WMoCo6 [P-6m2]
functional: PET-OMat-S (machine-learned potential)
bulk modulus: 242 GPa

LiInAsCl [R3m]
functional: MACE-MPA-0 (machine-learned potential)
bulk modulus: 27 GPa

CoNi3Ge2Si2 [Pm]
functional: SevenNet-l3i5 (machine-learned potential)
bulk modulus: 160 GPa

zinc-blende ScN [F-43m, No. 216]
functional: PET-MAD-S 1.6 (machine-learned potential)
bulk modulus: 136 GPa
measured: ScN (Fm-3m): bulk modulus = 221 GPa (powder, synchrotron XRD in a diamond anvil cell to 53.9 GPa)

ordered W0.5Mo0.5Te2 [P-6m2, No. 187]
functional: LDA
bulk modulus: 46 GPa

rock-salt TaC [Fm-3m, No. 225]
functional: PBE
bulk modulus: 330 GPa
measured: bulk modulus = 330 GPa (298 K, isothermal)

Sn2NiCu4Ag [Amm2, No. 38]
functional: MACE-MPA-0 (machine-learned potential)
bulk modulus: 104 GPa

CaZn2PSb [Pmmm]
functional: PET-MAD-S 1.6 (machine-learned potential)
bulk modulus: 56 GPa

RhNaGe3 [I4mm, No. 107]
functional: PET-OMat-S (machine-learned potential)
bulk modulus: 70 GPa

rock-salt TiN, in the unit cell of GaN
functional: PET-OMAD-S (machine-learned potential)
bulk modulus: 269 GPa
measured: unstrained TiN (cubic, Fm-3m): bulk modulus = 325 GPa

In2Na [I4/mmm, No. 139]
functional: MACE-MPA-0 (machine-learned potential)
bulk modulus: 23 GPa

ordered In0.5Ga0.5S [P-6m2, No. 187]
functional: MACE-MPA-0+D3(BJ) (machine-learned potential)
bulk modulus: 32 GPa

Hg5S4Se [Imm2]
functional: Stillinger-Weber (force field)
bulk modulus: 65 GPa

IrCu [R-3m]
functional: PET-OMat-S (machine-learned potential)
bulk modulus: 227 GPa

Ge3C [P-4m2]
functional: GFN1-xTB (tight binding)
bulk modulus: 96 GPa

K3IBr2 [P-3m1, No. 164]
functional: PBE
bulk modulus: 12 GPa

Fe4Ru [Fmmm, No. 69]
functional: MACE-MPA-0 (machine-learned potential)
bulk modulus: 208 GPa

NbTa5 [Cmmm]
functional: PET-OMAD-S (machine-learned potential)
bulk modulus: 171 GPa

TaMo3S8 [P-6m2, No. 187]
functional: GFN1-xTB (tight binding)
remark: doubtful: it relaxed to a cell whose proportions differ from the given one's by over 8%
bulk modulus: 56 GPa

Co3CdO4 [P3m1, No. 156]
functional: PET-OMat-S (machine-learned potential)
remark: not the ground state
bulk modulus: 113 GPa

PbSc3C [Pm-3m, No. 221]
functional: PBE
bulk modulus: 98 GPa

K2Ge2PSb [P3m1, No. 156]
functional: PBE
bulk modulus: 29 GPa

Sc2O2Se [I4/mmm, No. 139]
functional: AM05
bulk modulus: 101 GPa

GaInY2S6 [P-6m2, No. 187]
functional: MACE-MPA-0+D3(BJ) (machine-learned potential)
bulk modulus: 76 GPa

ordered Sn0.375Ge0.375Si0.25 [P3m1, No. 156]
functional: GFN1-xTB (tight binding)
bulk modulus: 54 GPa

TiW2Ta [Pmmm, No. 47]
functional: EAM (force field)
bulk modulus: 209 GPa

LaLiSb2O7 [I-4m2, No. 119]
functional: PET-OMat-S (machine-learned potential)
bulk modulus: 70 GPa

TaHfC2 [P4/mmm, No. 123]
functional: r2SCAN
bulk modulus: 297 GPa

GaPtOsMn [F-43m, No. 216]
functional: PET-OMat-S (machine-learned potential)
remark: not the ground state
bulk modulus: 202 GPa

GaSb [F-43m], on the lattice of InSb
functional: PBEsol
bulk modulus: 17 GPa
measured: unstrained GaSb (zincblende, F-43m): bulk modulus = 56 GPa

Zr2SrBaO6 [Amm2, No. 38], initial space group Amm2
functional: rigid-ion Morse (force field)
remark: doubtful
bulk modulus: 181 GPa

Cu [Fm-3m]
functional: PBE
bulk modulus: 138 GPa
measured: bulk modulus = 139 GPa (99.90% pure)